Calculated properties

| Formula | Space group | System | Theory | V/N [A^3/atom] | experiment |
|---|---|---|---|---|---|
| SnGeO3 | Cm | - | DFT (PBE) | 15 | - |
| AuLi2Cl3 | Cmcm, #63 | - | SevenNet-0 (machine-learned potential) | 20 | - |
| ordered PdGe0.5Si0.5 | P21/m, #11 | - | DFT (PBEsol) | 15 | - |
| MnCoPt6 | P4mm, #99 | - | DFT (PBEsol) | 14 | - |
| ZrTaN2 | P-6m2 | -1.5% uniaxial strain along [11-20] | PET-MAD-S 1.6 (machine-learned potential) | 11 | - |
| Co2NiCu3 | P-3m1, #164 | - | DFT (PBE) | 11 | - |
| GeSi4C5 | P3m1 | - | DFT (r2SCAN) | 11 | - |
| HfTaSe4 | C2/m | - | PBE+D3(BJ) | 22 | - |
| NiAgAl2 | R3m, #160 | - | PW91 | 15 | - |
| NiSi2 | Fm-3m | - | PW91 | 14 | volume = 13.17 Å³/atom (diffraction) |
| LuRu3C | Pm-3m | - | SevenNet-0 (machine-learned potential) | 14 | - |
| ordered PbS0.5Se0.5 | P3m1, #156 | - | DFT (PBEsol) | 33 | - |
| CdGeBi2 | P-4m2 | - | DFT (PBE) | 29 | - |
| HfCl4 | P2/c, #13 | under uniaxial strain of -1% in the [001] direction | PBE+D3(BJ) | 27 | unstrained HfCl4 (P2/c): volume = 27.35 Å³/atom (diffraction) |
| In3PAsSb | P3m1, #156 | - | SCAN | 29 | - |
| Cd2ZnSTe2 | Imm2, #44 | biaxially strained by -1% in the (001) plane | PBE+D3 | 29 | - |